When a (101) slab of tetragonal In2Cu2PdNiZr2 (P-4m2) (outermost layer a half layer of In, subsurface NiPd) is calculated with r²SCAN, the work function is 4.52 eV.
When a (10-10) slab of trigonal Ti10Si7 (P-31m) (outermost layer 2 Si, subsurface 2 Ti) is calculated with r²SCAN, the work function is 4.68 eV.
We ran r²SCAN on a (11-20) slab of hexagonal In4Au6Sr (P-6) (outermost layer In, subsurface In and Au) and found that its work function is 4.19 eV.
We ran r²SCAN on the (001) surface of Hf4Al11Si (Pmmm) (ending in 2 Al over HfAl) and found that its work function is 4.22 eV.
When the (110) surface of C15 HfFe2 (Fd-3m) (ending in half a plane of Fe over HfFe) is calculated with r²SCAN, the work function is 4.02 eV.
When a (10-11) slab of hexagonal SnAl3Ga2Ba5 (P-6m2) (outermost layer a half layer of Ba, subsurface Al) is calculated with r²SCAN, the work function is 2.18 eV.
We ran r²SCAN on a (100) slab of tetragonal Rh2MnSc (P4/mmm) (outermost layer ScRh, subsurface MnRh) and found that its work function is 4.11 eV.
When the (110) surface of ZrRu3C (Pm-3m) (ending in 2 Ru over ZrRuC) is calculated with r²SCAN, the work function is 4.20 eV.
We ran r²SCAN on a (101) slab of orthorhombic Co2FeGe2 (Pmma) (outermost layer a half layer of Ge, subsurface FeCo) and found that its work function is 4.39 eV.
We ran r²SCAN on a (0001) slab of trigonal TaSc2Ba3O9 (P-3m1) (outermost layer Ba, subsurface 3 O) and found that its work function is 5.40 eV.
We ran r²SCAN on a (10-10) slab of B82-AlZr2 (P63/mmc) (outermost layer 2 Zr, subsurface ZrAl) and found that its work function is 3.25 eV.
When a (0001) slab of hexagonal InAuTm (P-62m) (outermost layer Au2In3, subsurface Tm3Au) is calculated with r²SCAN, the work function is 4.39 eV.
When a (111) slab of cubic Cu7Ge (Fm-3m) (outermost layer Cu3Ge, subsurface 4 Cu) is calculated with r²SCAN, the work function is 4.74 eV.
When a (101) slab of tetragonal Pt2CaGe2 (P4/nmm) (outermost layer PtGe, subsurface PtGe and PtGe) is calculated with r²SCAN, the work function is 4.84 eV.
We ran r²SCAN on a (010) slab of perovskite IrSrO3 (outermost layer a half layer of Ir, subsurface O) and found that its work function is 5.82 eV. Measurements on IrSrO3 (orthorhombic perovskite, Pnma) find a work function of 5.3 eV (film, XPS secondary electron cut-off).
When a (110) slab of tetragonal Ti3Ge (I-4) (outermost layer Ti, subsurface Ti and TiGe) is calculated with r²SCAN, the work function is 3.73 eV.
We ran r²SCAN on a (001) slab of tetragonal Ru2Ge3 (outermost layer 2 Ge, subsurface Ru) and found that its work function is 4.64 eV.
When a (131) slab of orthorhombic CrVB3 (Cmcm) (outermost layer B, subsurface CrB2) is calculated with r²SCAN, the work function is 4.80 eV.
We ran r²SCAN on a (101) slab of orthorhombic triiron tetraoxide (Fe3O4) (Imma) (outermost layer a half layer of Fe, subsurface Fe and 4 O) and found that its work function is 4.23 eV. As measured, Fe3O4 (magnetite, Fd-3m) has a work function of 5.2 eV (approximate value).
When a (011) slab of orthorhombic Pd3Y4Ge (Pmm2) (outermost layer Pd, subsurface Pd, Y, Y and Ge) is calculated with r²SCAN, the work function is 3.77 eV.
We ran r²SCAN on a (110) slab of tetragonal Pt4Rh (I4/m) (outermost layer Rh, subsurface Pt) and found that its work function is 4.72 eV.
When the (010) surface of LaMgFe2Al7 (Pbam) (ending in Al over LaAl2) is calculated with r²SCAN, the work function is 3.85 eV.
We ran r²SCAN+rVV10 on the (100) surface of Nd3Au3Bi4 (I-43d) (ending in half a plane of Nd2Au2 over 2 Bi) and found that its work function is 4.09 eV.
We ran r²SCAN on a (110) slab of monoclinic monostrontium ruthenate (SrRuO3) (Cm) (outermost layer Sr, subsurface O and 2 O) and found that its work function is 3.74 eV. Measurements on SrRuO3 (perovskite, Pnma) find a work function of 5.2 eV.